DFT results

* WTaTe4 [No. 187], substitutional Nb on the W site, 1 in 4: MACE-MPA-0 (machine-learned potential) (remark: doubtful: it includes the strain energy of another functional's geometry) ΔE_sub -0.87 eV
* β-mercury(101), 12.5 Å film: PBE electronic density of states near the Fermi level (within about 0.2 eV) 0.246 states/eV per atom
* rock salt lanthanum antimonide [No. 225], neutral interstitial Sb, 32-atom cell, La-rich: LDA E_f 5.44 eV
* InAlPSb [No. 25], neutral Sb-site vacancy, 32-atom cell, from the pure elements: LDA (remark: doubtful: it includes the strain energy of another functional's geometry) E_f 2.37 eV
* ordered W0.5Mo0.5S2 [No. 187], substitutional Sb on the Mo site, under +2.25% of biaxial strain in the (0001) plane, 25% Sb: PBE+D3(BJ) a-axis lattice constant 3.223 Å, c 11.98 Å, average distance from the dopant site to its 6 nearest neighbors 2.527 Å, relative change in mean atomic volume -0.431 %
* InGaAs2 [Cm], (010) surface, 10.4 Å film: r2SCAN+D3(BJ) ionization potential 5.12 eV
* Mg3Pt2Al [Fd-3m], neutral Al vacancy, 24-atom cell, from the pure elements: PET-OMat-S (machine-learned potential) E_f 2.30 eV
* ordered Mg0.25Zn0.75O [No. 38], neutral O-site vacancy (next to 1 Mg and 3 Zn), 32-atom cell: PBEsol calculated largest energy gap near the Fermi level 1.458 eV, calculated occupied-unoccupied gap 1.458 eV; vs measured: Mg0.25Zn0.75O (alloy, P63mc): band gap = 3.83 eV (film, optical absorption)
* LiF2H [R-3m], O substituting for F, 1 in 16: optB86b-vdW calculated largest energy gap near the Fermi level 6.669 eV, calculated occupied-unoccupied gap 0.000 eV
* Y2Pd2Pb [No. 127], neutral Pb-site vacancy, 30-atom cell: PBEsol electronic density of states near the Fermi level (within about 0.4 eV) 0.578 states/eV per atom
* IrCoCdSi [P4mm], (110) surface, 8.0 Å film: LDA (remark: doubtful: it includes the strain energy of another functional's geometry) surface energy γ 2.04 J/m²
* corundum-type indium oxide(0001), 7.4 Å film: PBE surface energy γ 0.98 J/m²
* ordered Hf0.5Zr0.5 [No. 187], under +2% of biaxial strain in the (0001) plane: PBE electronic density of states near the Fermi level (within about 0.4 eV) 0.959 states/eV per atom
* Ge4SSeTe2(010) [No. 8], 4.0 Å film: HSE06@PBE calculated Eg 1.10 eV
* WMo3S3Se5 [No. 156], substitutional As on the Se site (site 3 of 5), 6.67% As: PBE+D3(BJ) a-axis lattice constant 3.230 Å, c 24.74 Å, average distance from the dopant site to its 3 nearest neighbors 2.527 Å, relative change in mean atomic volume -0.801 %
* ordered In0.4Ga0.6Sb [No. 1], neutral In-site vacancy (site 1 of 2), 30-atom cell: HSE03 (remark: doubtful: the step to a band edge, which was taken from another method's bands, may not hold here) calculated occupied-unoccupied gap 0.000 eV